At the HSE06 level, Cs₂CeI₆ [Fm3̄m] shows a calculated VBM–CBM gap of 1.85 eV.
At the LDA level, C₃H₅ClN₂Se [P2₁/c] shows a calculated VBM–CBM gap of 3.69 eV.
According to HSE06, MgTiRh₄Zn₂ [P4/mmm] (shear strain of +1.2% between the [100] and [001] directions) has a calculated VBM–CBM gap of 0.00 eV.
At the HSE06 level, CuGaO2 [Pna21] (-0.8% uniaxial strain along [001]) shows a calculated VBM–CBM gap of 1.30 eV. In the lab, unstrained CuGaO2 (Pna21) shows a band gap of 1.47 eV (powder, diffuse reflectance absorption edge).
According to PBEsol, CdZn₃Se₃Te [Ima2] has a calculated VBM–CBM gap of 0.59 eV.
At the LDA (VWN) level, PdAu₆Al [I4/mmm] shows a calculated VBM–CBM gap of 0.00 eV.
At the MS-PBEl level, FeCo₂Ga [P4/mmm] shows a calculated VBM–CBM gap of 0.00 eV. In experiments on FeCo2Ga (Fm-3m), the band gap is 0 eV (metallic, no gap).
At the HSE06+D3(BJ) level, C₈H₆O₄ [P1̄] shows a calculated VBM–CBM gap of 3.72 eV.
At the r²SCAN0 level, Sc₃Ga₂Al₂N₇ [R3m] (under uniaxial strain of +1.2% in the [112̄0] direction) shows a calculated VBM–CBM gap of 2.78 eV.
According to GLLB-SC, InGa₇Se₅S₃ [P3m1] (at p = 4.5 GPa) has a calculated VBM–CBM gap of 1.59 eV.
According to HSE06, TlTaF₆ [R3̄] (remark: doubtful: it relaxed to a cell whose proportions differ from the given one's by over 8%) has a calculated VBM–CBM gap of 6.44 eV.
According to r2SCAN, TiTa5Ge3 [R3] (+0.8% biaxial strain in the (0001) plane) has a calculated VBM–CBM gap of 0.00 eV.
According to HSE03, half-Heusler TiPtSn [F4̄3m] has a calculated VBM–CBM gap of 1.17 eV.
According to GW (G0W0@PBEsol), CsCl-type CoSi [Pm-3m] (-4.5% biaxial strain in the (001) plane, other dimensions held) has a calculated VBM–CBM gap of 0.00 eV.
At the PBEsol level, rutile VO2 [P42/mnm] (-0.75% uniaxial strain along [110]) shows a calculated VBM–CBM gap of 0.00 eV. In experiments on unstrained VO2 (phase not stated), the band gap is 0.67 eV (semiconducting state, below transition).
At the HSE06 level, ZnSb₂O₆ [C2/m] (same cell size and shape as ZnV₂O₆) shows a calculated VBM–CBM gap of 2.64 eV. In experiments on unstrained ZnSb2O6 (P42/mnm), the band gap is 3.31 eV (single crystal, 295 K, UV-vis absorption edge).